Computed values

MoReS2Te2, atomically thin sheet; PBE+rVV10L (remark: doubtful); E_vac − E_F 3.7 eV
YSc2N3 (P-3m1), -1.6% uniaxial strain along [1-100]; PBE; mean transverse normal strain 0.331 %
Li2CuMn3O8 (R-3m); r2SCAN (remark: doubtful); density of electronic states g(E) within roughly 0.4 eV on either side of the Fermi level 0.176 states/eV per atom; spin polarisation near the Fermi level -88.44 %
ordered Zr0.5Ti0.5Si (Cmmm); MACE-MPA-0 (machine-learned potential); bulk modulus 115 GPa
CuBiBr4 (R-3m); MS2 (remark: doubtful); hole conductivity effective mass (directional harmonic mean) 1.443 mₑ
ordered Mg0.4Zn0.6O (R3m), (0001) plane strained biaxially by -1.6%; PBE; (0001) out-of-plane strain 1.135 %
ZnGeSi2N4 (I-4), -1% uniaxial strain parallel to [001]; PBEsol; strain energy E_s 0.377 meV/atom; longitudinal stress in uniaxial tension (+) or compression (−) -0.937 GPa
cubic perovskite calcium zirconium trioxide, under 3 GPa pressure; PET-OMat-S (machine-learned potential) (remark: without LO-TO splitting); highest-frequency Γ mode without LO–TO splitting 607 cm-1
LiAgTa2O6 (R3); PBEsol; lowest zone-center optical phonon frequency (negative if imaginary) 64.91 cm-1
MgAlSi (P4/nmm); rev-vdW-DF2; E_f 0.0 eV/atom
FeSi-type ruthenium monosilicide; PBEsol0 (remark: doubtful: the step to a band edge, which was taken from another method's bands, may not hold here); calculated smallest valence-to-conduction band gap at the same k-point 1.436 eV; vs experiment: band gap = 0.26 eV (electrical transport)
ThBi2 (P4/nmm); LDA (remark: doubtful: it includes the strain energy of another functional's geometry); E_f -0.6 eV/atom
ordered Ge2.5Si0.5N4 (R-3m), (0001) biaxial strain, ε_∥ = +3%, ε_⊥ = 0; PBE; CBM effective mass 0.18 mₑ
SnMoS2Se2 (P-6m2); LDA (remark: without LO-TO splitting); highest-frequency Γ mode without LO–TO splitting 363 cm-1
ordered Ga0.5Al0.5N (Pmn21), under 6 GPa pressure; PBE; average volume per atom 11 Å³/atom
CuNi3Zn4 (I4/mmm); LAK; density of electronic states g(E) within roughly 0.2 eV on either side of the Fermi level 0.325 states/eV per atom
YScInN3 (P3m1); PBE; calculated E_g 1.2 eV
Bi2O2Se (I4/mmm), at 4.5 GPa; PBE (remark: without LO-TO splitting); highest-frequency Γ mode without LO–TO splitting 443 cm-1
CuVS2 (P-3m1); PBEsol (remark: not the ground state; doubtful: it includes the strain energy of another functional's geometry); E_f -0.6 eV/atom
ordered In0.4Ga0.6Sb (R3m); PBE; unit-cell parameter a 4.518 Å; lattice constant c 55.36 Å; ρ 5.334 g/cc; nearest-neighbor distance averaged over all atoms 2.727 Å; shortest Ga–neighbor distance in the first coordination shell 2.690 Å; maximum first-shell bond length around gallium 2.742 Å
rutile tin(IV) oxide; PW91; calculated E_g 0.9 eV; vs experiment: band gap = 3.8 eV (rutile, powder, UV-vis-NIR diffuse reflectance)
Al2S3 (dialuminum trisulfide) (R-3c), (0001) plane strained biaxially by -1.5%; PBE; average volume per atom 17 Å³/atom
SbVS4 (P-6m2); PBE+D3(BJ); density of electronic states g(E) within roughly 0.2 eV on either side of the Fermi level 0.524 states/eV per atom; spin polarisation near the Fermi level -28.64 %; highest spin magnetic moment among all atomic sites 0.749 μB
Li3PS4 (lithium tetrathiophosphate) (I-42m), under 2.5 GPa pressure; PBE (remark: without LO-TO splitting); highest-frequency Γ mode without LO–TO splitting 531 cm-1
NbRuO4 (P21/c), under 4 GPa pressure; PET-OMat-S (machine-learned potential); average volume per atom 10 Å³/atom
ordered In0.5Al0.5Sb (P3m1); TASK; CBM effective mass 0.12 mₑ
ZrV3N4 (Pm-3m), constrained to the Hf3ZrN4 lattice; PBEsol; nearest-neighbor distance averaged over all atoms 2.257 Å; ⟨d⟩ from the V site to its 6 NNs 2.257 Å
ZrSn2 (Fddd); LDA; density of electronic states g(E) within roughly 0.2 eV on either side of the Fermi level 0.388 states/eV per atom
ordered CoGe0.5Si0.5 (P21), +1% uniaxial strain parallel to [100]; CHGNet 0.3.0+D3(BJ) (machine-learned potential); average volume per atom 11 Å³/atom
V4Co7Ge6 (Im-3m); MACE-MPA-0 (machine-learned potential); lowest zone-center optical phonon frequency (negative if imaginary) 35.37 cm-1
Li5GdO4 (Pmmn); PBE+U; E_f -2.4 eV/atom
TlI, sheet, +2% biaxial strain in its plane; PBEsol (remark: without LO-TO splitting); highest-frequency Γ mode without LO–TO splitting 93 cm-1